Calculated properties

rubidium aluminum tungstate (P3̄m1, no. 164); r2SCAN; G-modulus 30 GPa; Young modulus 72 GPa
magnesium ferrite (P4₁22, no. 91); r2SCAN; G-modulus 82 GPa; Young modulus 215 GPa [expt.: MgFe2O4 (alloy, Fd-3m): shear modulus 80.1 GPa (ultrasonics at 300 MPa)]